DFT results

Task: estimate the DFT (PBEsol) result for ordered Sn<sub>0.25</sub>Ge<sub>0.75</sub> [Cmcm].
Answer: volume 25.7 A^3/atom

Q: What does rVV10 give for PdSn [P6<sub>3</sub>/mmc] (remark: without LO-TO splitting)?
A: The top zone-centre optical mode is 197 cm⁻¹.

Q: What does PBE0 give for bromosilane [Cmc2<sub>1</sub>] (under 3 GPa)?
A: The computed minimum vertical band gap is 6.572 eV.

Q: What does CHGNet 0.3.0 (machine-learned potential) give for 4H-copper?
A: The energy relative to the face-centred cubic (fcc) structure is -2.53 meV atom⁻¹.

Task: estimate the r2SCAN+D3(BJ) result for AgNCO [Cmcm].
Answer: enthalpy of formation 0.34 eV atom⁻¹

Q: What does B1WC give for CaAgPO<sub>4</sub> [I-4]?
A: The computed E<sub>g</sub> is 3.90 eV.

Task: estimate the DFT-LDA result for CdSbO<sub>2</sub>F [P2<sub>1</sub>/m] (-0.5% equibiaxial strain in (100)).
Answer: volume 14.9 A^3/atom

Q: What does EAM (force field) give for AuCu [Pmma]?
A: The volume is 14.1 A^3/atom.
As measured, AuCu (P4/mmm) has a volume of 14.39 Å³/atom (diffraction).

Task: estimate the DFT (PBEsol) result for LaV<sub>2</sub>Si<sub>2</sub>C [P4/mmm].
Answer: D(E) averaged from about 0.2 eV below to about 0.2 eV above E<sub>F</sub> 0.603 states/eV per atom, Voigt–Reuss–Hill shear modulus 115.3 GPa, E<sub>VRH</sub> 279.0 GPa, elastic tensor component C<sub>11</sub> 345.3 GPa, elastic tensor component C<sub>12</sub> 84.55 GPa and elastic tensor component C<sub>13</sub> 81.67 GPa

Q: What does PBEsol+DMFT give for In<sub>2</sub>Sc<sub>5</sub>TiAg<sub>4</sub> [I4/mmm]?
A: The computed E<sub>g</sub> is 0.00 eV.

Task: estimate the DFT (PBEsol) result for SrCaNCl [P-6m2] (remark: doubtful).
Answer: directionally averaged hole effective mass (harmonic mean) 2.676 m_e

Task: estimate the DFT (PBEsol) result for In<sub>4</sub>Al<sub>2</sub>NSbAs<sub>4</sub> [Pm] (+0.5% strain applied along the [100] axis).
Answer: strain energy E<sub>s</sub> 0.152 meV atom⁻¹ and uniaxial stress (tension positive) 0.391 GPa

Q: What does r2SCAN meta-GGA give for LuAu2GaS4 [I-4]?
A: The computed minimum vertical band gap is 1.187 eV.

Q: What does r2SCAN meta-GGA give for Mo2CuC [P63/mmc] (on the lattice of Nb2CuC)?
A: The D(E) averaged from about 0.2 eV below to about 0.2 eV above E<sub>F</sub> is 0.545 states/eV per atom.

Q: What does r2SCAN meta-GGA give for CsSr<sub>2</sub>O<sub>6</sub>I [R-3]?
A: The enthalpy of formation is -1.87 eV atom⁻¹.

Task: estimate the HSE06 hybrid DFT result for RbLi2ScP2 [P-3m1].
Answer: mass density 2.757 g/cm3, avg. NN distance r<sub>NN</sub> 2.645 Å, lattice parameter a 4.134 Å, lattice constant c 8.392 Å and mean bond length between the P site and its 3 nearest neighbours 2.393 Å